Calculated properties

- 2H-ScCuO2, under an applied pressure of 5 GPa: mBEEF calculated lowest direct band-gap energy E_dir 2.698 eV [experiment: ScCuO2 (3-layer polytype, R-3m) at ambient pressure: optical gap 3.88 eV (powder, UV-vis absorption spectra)]
- Sc4Ge2Br3Cl in No. 8, constrained to the Y4Ge2Br3Cl lattice: LDA calculated lowest direct band-gap energy E_dir 0.295 eV
- cuprite red copper oxide, uniaxially strained by +0.75% along [111]: HSE06 calculated lowest direct band-gap energy E_dir 2.054 eV [experiment: unstrained Cu2O (cuprite, Pn-3m): band gap 2.1 eV]
- TiAs2O6F2 in No. 147: evGW0@r2SCAN calculated lowest direct band-gap energy E_dir 6.173 eV
- BeHg2Te3 in No. 156: evGW@r2SCAN calculated lowest direct band-gap energy E_dir 0.638 eV
- Na2CdSnTe4 in I-4: HSE06 calculated lowest direct band-gap energy E_dir 1.964 eV, directional harmonic mean hole mass ⟨1/mh*⟩⁻¹ 0.461 m_e
- baddeleyite-type titanium(IV) oxide: LDA calculated lowest direct band-gap energy E_dir 2.205 eV [experiment: TiO2 (anatase, I41/amd): smallest direct gap 3.5 eV]
- kesterite-type copper zinc tin sulphide, +3.6% biaxial strain in (001), no Poisson relaxation: r2SCAN+SOC calculated lowest direct band-gap energy E_dir 0.241 eV